[r2SCAN meta-GGA] rhombohedral CsS₃I (R3m, No. 160): formation enthalpy = -0.1 eV atom⁻¹
[r2SCAN+rVV10] Ag3VO4 (C2/c): magnetic moment = 0.0 μ_B/atom
[r2SCAN+U] triclinic Fe₄Ni₃Li₄O₁₁ (P1, No. 1): largest atomic magnetic moment = 3.96 μ_B, μ_0M = 0.00 T, energy of the lowest non-ferromagnetic order relative to the ferromagnetic state = -89 meV per magnetic atom
[r2SCAN meta-GGA] Li3Fe3Te2O12 (P1): mean atomic volume = 10 Å3/atom
[r2SCAN+rVV10] SrCuF4 (I4/mcm): mean atomic volume = 14 Å3/atom; vs experiment: volume = 14.16 Å³/atom (diffraction)
[r2SCAN+rVV10] hexagonal Ge₂Sb₂Te₅ (P3̄m1, No. 164): density = 6.27 g cm⁻³, cohesive energy E_c = 2.99 eV atom⁻¹, N(E_F) = 0.06 per eV per atom; vs experiment: density = 6.35 g/cm³ (trigonal, single crystal, X-ray density)
[r2SCAN meta-GGA] KPdCl3 (Cmcm): formation enthalpy = -1.3 eV atom⁻¹
[r2SCAN meta-GGA] Cs2TlPCl6 (Fm-3m): formation enthalpy = -1.4 eV atom⁻¹
[r2SCAN+U] TiOF2 (Amm2): formation enthalpy = -3.5 eV atom⁻¹
[PBEsol+DMFT at 600 K] spinel Rh₂LiO₄, double counting: following, kelvin: 600: minimum of the magnetic-ion character at the VBM and at the CBM (DMFT, 0 if gapless or if the gap is set by a wide band) = 0.0 %
[r2SCAN+U] monoclinic NiAgF₅ (C2/c, No. 15): calculated VBM–CBM gap = 0.7 eV
[HSE06 hybrid DFT] Rb2CrF4 (P4/mmm): largest atomic magnetic moment = 2.90 μ_B, μ_0M = 0.00 T, energy of the lowest non-ferromagnetic order relative to the ferromagnetic state = -75 meV per magnetic atom
[HSE06 hybrid DFT] rhombohedral CdRb₄As₂ (R3̄m, No. 166): calculated VBM–CBM gap = 1.1 eV
[r2SCAN meta-GGA] 2H-AlCuO₂: mean atomic volume = 10 Å3/atom; vs experiment: volume = 9.99 Å³/atom (diffraction)
[r2SCAN+rVV10] Li2SrAs2 (I4/mmm): formation enthalpy = -1.0 eV atom⁻¹
[r2SCAN+U, with Yb³⁺ and U = 5 eV] YbPSO7 (P1), U: 5, valence: 3: position of the highest occupied 4f level (r2SCAN+U) = -3.2 eV, energy position of the first unoccupied 4f state from r²SCAN+U = 2.8 eV
[r2SCAN meta-GGA] CoRh3 (P63/mmc): largest atomic magnetic moment = 2.28 μ_B, μ_0M = 0.85 T, absolute spin polarisation at the Fermi level = 14 %, energy of the lowest non-ferromagnetic order relative to the ferromagnetic state = 32 meV per magnetic atom
[r2SCAN, on the structure from r2SCAN] trigonal ZrCs₂F₆ (P3̄m1, No. 164): electronic contribution to the dielectric constant (r2SCAN) = 2.25
[r2SCAN+rVV10] NaNO3 (Pnma): density = 2.45 g cm⁻³, cohesive energy E_c = 3.92 eV atom⁻¹; vs experiment: NaNO3 (R-3c): density = 2.257 g/cm³ (given as specific gravity), cohesive energy = 3.7216 eV per atom (enthalpy of atomisation at 298 K)
[r2SCAN meta-GGA] hexagonal BeLi₂TeBr₂ (P6₃mc, No. 186): formation enthalpy = -1.3 eV atom⁻¹
[r2SCAN meta-GGA] trigonal Rh₃Mg₂Y (P3̄m1, No. 164): mean atomic volume = 16 Å3/atom
[r2SCAN meta-GGA] NbMoN (P4/nmm): mean atomic volume = 12 Å3/atom
[DFT (PBE)] EuCuO2 (R-3m): mean atomic volume = 17 Å3/atom; vs experiment: volume = 16.23 Å³/atom (diffraction)
[r2SCAN meta-GGA] monoclinic NaSbS2 (C2/c): mean atomic volume = 24 Å3/atom; vs experiment: NaSbS2 (P-1): volume = 23.95 Å³/atom (diffraction)
[r2SCAN meta-GGA] tetragonal SnMg₂S₄ (I4̄2m, No. 121): mean atomic volume = 25 Å3/atom
[r2SCAN meta-GGA] rhombohedral CuS₂ (R3̄m, No. 166): magnetic moment = 0.0 μ_B/atom
[r2SCAN meta-GGA] orthorhombic PdNaAs (Cmcm, No. 63): density = 5.87 g cm⁻³, energy relative to the most stable decomposition products = -24 meV/atom, cohesive energy E_c = 3.24 eV atom⁻¹, N(E_F) = 0.09 per eV per atom
[DFT (PBE)] orthorhombic ScYF₆ (Imma, No. 74): calculated minimum vertical gap between the valence and conduction bands = 6.84 eV
[r2SCAN meta-GGA] Ba3IrSi3N3 (P63/m): density = 4.33 g cm⁻³, energy relative to the most stable decomposition products = 510 meV/atom, cohesive energy E_c = 4.78 eV atom⁻¹
[HSE06 hybrid DFT] orthorhombic Zr₂ICl₅ (Amm2, No. 38): calculated VBM–CBM gap = 1.0 eV
[r2SCAN+U] ThV2O6 (Cmmm): largest atomic magnetic moment = 0.86 μ_B, μ_0M = 0.21 T, absolute spin polarisation at the Fermi level = 100 %, energy of the lowest non-ferromagnetic order relative to the ferromagnetic state = 6 meV per magnetic atom
[r2SCAN+rVV10] BiBeCl5 (Pnma): density = 3.38 g cm⁻³, energy relative to the most stable decomposition products = 71 meV/atom, cohesive energy E_c = 3.21 eV atom⁻¹